Simulation summary

At the GGA-PBEsol level, RbK3ZnO3 in P1 shows an atomic volume of 21 Å^3/atom.
At the HSE level, Cu$_2$BeS$_2$ in No. 21 shows an atomic volume of 16 Å^3/atom.
According to GGA-PBE, MoSi$_2$ (molybdenum disilicide) in No. 21 has an atomic volume of 14 Å^3/atom. Measurements on MoSi2 (I4/mmm) find a volume of 13.42 Å³/atom (diffraction).
At the r²SCAN+rVV10 level, Mg3ZrSe4 in R-3m shows an atomic volume of 20 Å^3/atom.